We ran PBE+D3(BJ) on In2Sb2Se3Te3 (Cm) and found that its theoretical smallest valence-to-conduction band gap at the same k-point is 0.286 eV. We ran DFT (LDA) on a B2 nickel monoaluminide(110) slab (film thickness 10.2 Å) and found that its workfunction is 4.8 eV. Experiment gives it a work function of 4.8 eV (single crystal, (110) face).